1. K2Hg(TeO3)2 (P-1): DFT-r2SCAN incompressibility 35 GPa
2. CoCu4Li3Na3F21 (P1, #1): r2SCAN+U incompressibility 57 GPa
3. NiMn3 (P4/mmm, #123): DFT-r2SCAN incompressibility 106 GPa
4. Fe4N (I4/mmm): DFT-PBEsol incompressibility 198 GPa; vs measured: Fe4N (cubic, Pm-3m): bulk modulus 144.4 GPa (powder, 300 K, synchrotron XRD in diamond anvil cell)
5. PdRuFe2 (Fm-3m, #225): DFT-r2SCAN incompressibility 207 GPa
6. tetragonal InTlSe2 (I4/mcm, #140): r2SCAN+rVV10 incompressibility 32 GPa
7. Fe9Sn (Cmmm): DFT-r2SCAN incompressibility 158 GPa
8. ScPS4 (P-1): r2SCAN+rVV10 incompressibility 18 GPa
9. Tc6Ba5O18 (P-6m2, #187): DFT-r2SCAN incompressibility 144 GPa
10. ScNi3Ca4Na2O12 (C2, #5): DFT-r2SCAN incompressibility 121 GPa
11. OsFeO4 (P-421m, #113): DFT-r2SCAN incompressibility 219 GPa
12. HfN2 (I4/mcm, #140): DFT-r2SCAN incompressibility 295 GPa
13. CoTe (C2/m, #12): DFT-r2SCAN incompressibility 23 GPa
14. Fe9Mn3O16 (Pm, #6): r2SCAN+U incompressibility 174 GPa
15. TaHfBC (Cmcm, #63): DFT-r2SCAN incompressibility 267 GPa
16. AcMnN2 (C2): DFT-r2SCAN incompressibility 121 GPa